- NbZn7Se8 (space group P-4m2), far pair: HSE (remark: doubtful: the moment doesn't fit the electron count, so bands are partly filled on this k-mesh) computed widest gap near the Fermi level 1.130 eV, computed gap between filled and empty levels 0.000 eV, net spin moment of the cell 2.25 μB, largest spin moment on one atom 0.829 μB
- AgHS (space group No. 39): r²SCANh computed widest gap near the Fermi level 2.772 eV, computed gap between filled and empty levels 2.772 eV
- chalcopyrite MgSiAs2 (space group I-42d), Fe substituting for Mg, 1 in 10: r²SCAN+rVV10 computed widest gap near the Fermi level 0.889 eV, computed gap between filled and empty levels 0.889 eV [measured: undoped MgSiAs2 (I-42d): optical gap 1.83 eV (at an unstated temperature)]
- SiO2 (space group No. 1): evGW0@r²SCAN computed widest gap near the Fermi level 9.507 eV, computed gap between filled and empty levels 9.507 eV [measured: SiO2 (phase not stated): band gap 9.0 eV (indirect)]
- In4Ga2Se5S (space group No. 156): DFT-LDA computed widest gap near the Fermi level 0.234 eV, computed gap between filled and empty levels 0.234 eV
- tetragonal BaWO4, Zr_Ba center, substitution level 1/4: DSH computed widest gap near the Fermi level 3.857 eV, computed gap between filled and empty levels 1.615 eV
- BeZn3O4 (space group Pmn21), Cd substituting for Zn (site 2 of 2), 1 in 12: r²SCAN computed widest gap near the Fermi level 2.022 eV, computed gap between filled and empty levels 2.022 eV
- ordered CaSe0.25Te0.75 (space group No. 65), I_Se center, substitution level 1/4: vdW-DF-cx computed widest gap near the Fermi level 1.822 eV, computed gap between filled and empty levels 0.000 eV